Calculated properties

Within B3LYP, tetragonal Cu2InBS4 in I-4 is found to have a magnetic moment of 0.00 μB/atom. tetragonal ScCoNiSi3 in I4/mmm was studied in r2SCAN meta-GGA, where its calculated VBM–CBM gap equals 0.00 eV. Within phonons at Γ and the response to a field (r2SCAN), tetragonal Mg4TeSe2S in P-4m2 is found to have a total (electronic + ionic) dielectric constant passed to AMSET of 6.9 and an effective polar phonon frequency in energy units of 43 meV. Within r2SCAN with the coupling to phonons, HfTi2Al5 in I4/mmm is found to have a r2SCAN Sommerfeld coefficient of 13.66 mJ/(mol K²). Within r2SCAN meta-GGA, the (0001) surface plane of hexagonal Y7Rh3 in P63mc is found to have a surface energy per unit area of 1.07 J m⁻². Within r2SCAN meta-GGA, trigonal WAlSi in P3212 is found to have a shear modulus of 139 GPa and a tensile modulus of 341 GPa. Within HSE06 hybrid DFT, tetragonal CuZn2AlS4 in I-42m is found to have a magnetic moment of 0.00 μB/atom. Within HSE06 hybrid DFT, orthorhombic Ag2CdGeS4 in Pmn21 is found to have a magnetic moment of 0.00 μB/atom. Within HSE06 hybrid DFT, Y6C2O2N in C2/m (remark: without scattering by electrons; metallic, and in good metals electrons carry most of the heat; the lattice part leaves out scattering by electrons, so may be too high) is found to have an aa component of the lattice thermal conductivity tensor at 300 K (phonon Boltzmann equation, DFT-HSE06) of 8.55 W m⁻¹ K⁻¹, a κ_ph,b (300 K, HSE06 BTE) of 8.19 W m⁻¹ K⁻¹, a c-axis lattice thermal conductivity at 300 K from the Boltzmann transport equation with HSE06 of 6.53 W m⁻¹ K⁻¹, a κ_L,avg (300 K, isotopically pure, BTE, HSE06) of 7.65 W m⁻¹ K⁻¹ and a highest principal lattice thermal conductivity at 300 K from the Peierls–Boltzmann equation with the HSE06 hybrid functional of 8.55 W m⁻¹ K⁻¹. Within HSE06 with spin-orbit coupling where it matters, averaged at 300 K, C2N2 in Pbca is found to have an avg. m_h* at the HSE06 level of 3.69 m0. Within r2SCAN meta-GGA, heideite (FeTi2S4) is found to have a V/N of 16.9 Å^3/atom. Experiment gives CsAu3Ga2 (Pnma) a volume of 22.58 Å³/atom (293 K, diffraction). Within r2SCAN meta-GGA, orthorhombic CsAu3Ga2 in Pnma is found to have a V/N of 23.0 Å^3/atom. orthorhombic MgAg3Sn in Cmcm was studied in r2SCAN, from the Fermi surface, where its average plasma frequency equals 6.09 eV. Within r2SCAN meta-GGA, orthorhombic TaWMo in Fmm2 is found to have a V/N of 16.4 Å^3/atom. Measurements on CaZrO3 (Pnma) find a static permittivity of 30 (orthorhombic perovskite). orthorhombic CaZrO3 in Pnma was studied in r2SCANh, where its ε_s equals 35.5. The (321) surface plane of cubic Sc3TaRu4 in Im-3m was studied in r2SCAN meta-GGA, where its surface energy per unit area equals 2.48 J m⁻². Within HSE06 with spin-orbit coupling where it matters, over all directions, tetragonal ZnAl2SnP4 in I-42m is found to have a CBM effective mass of 0.57 m0. The (01-18) surface plane of rhombohedral TiW7 in R-3m was studied in r2SCAN+rVV10, where its surface energy per unit area equals 3.74 J m⁻². Sc2BC2 in I4/mmm was studied in r2SCAN meta-GGA, where its incompressibility equals 148 GPa. Within r2SCAN, at 300 K with vibrations, monoclinic La2Ga2Ge3 in C2/m is found to have a mean atomic volume at T = 300 K (r²SCAN, lattice vibrations included) of 24.09 Å^3/atom. Within Boltzmann equation in the hybrid HSE06+D3, 1T-hafnium diselenide (temperature: 300) is found to have an average lattice thermal conductivity at 300 K from the Boltzmann transport equation (HSE06) of 9.29 W m⁻¹ K⁻¹, a HSE06 Boltzmann-transport lattice thermal conductivity κ_l along the poorest-conducting direction at 300 K of 3.18 W m⁻¹ K⁻¹, a HSE06 Boltzmann-transport lattice thermal conductivity anisotropy (highest/lowest direction) at 300 K of 3.88, a mean ratio of phonon linewidth to phonon frequency at 300 K from the Boltzmann equation with HSE06 force constants of 2.19 % and a relative coherence contribution to the lattice thermal conductivity at 300 K (BTE, HSE06) of 0.76 %. Within r2SCAN meta-GGA, cubic CuCo4S8 in F-43m is found to have an incompressibility of 86 GPa. Within DFT (PBEsol), rhombohedral Na2Sr2Ag15 in R-3m is found to have a magnetic moment of 0.00 μB/atom. Within r2SCAN meta-GGA, tetragonal Cd3BeO4 in I-42m is found to have a V/N of 13.2 Å^3/atom.